We ran HSE06+D3(BJ) on Hf2SnSe4Te2 in C2/m (on the lattice of Hf2TiSe4Te2) and found that its calculated energy band gap is 0.0 eV.
When Fe$_{3}$Te$_{4}$ in C2/m, #12 is calculated with WC (remark: not the ground state), the calculated energy band gap is 0.0 eV.
When AmCl$_{3}$ in P6$_{3}$/m, #176 is calculated with PBEsol, the bulk elastic modulus is 38 GPa.
We ran optB88-vdW on BiInSSe$_{2}$ in P3m1, #156 and found that its hole conductivity effective mass (directional harmonic mean) is 0.511 mₑ.
When Y6AsP4Bi in C2/m (+1.6% uniaxial strain along [001]) is calculated with HSE06, the calculated energy band gap is 0.0 eV.
When TiNbO4 in C2/m is calculated with r2SCAN, the calculated energy band gap is 0.0 eV.
Measurements on AlCuSe2 (I-42d) find a volume of 21.54 Å³/atom (diffraction). We ran HSE06 on chalcopyrite AlCuSe$_{2}$ in I$\bar{4}$2d, #122 and found that its volume is 22 Å³ per atom.
We ran HSEsol on Ti2Ni12Si7 in P-3 and found that its density of states N(E) averaged over approximately E$_{F}$ ± 0.4 eV is 0.395 states/eV per atom.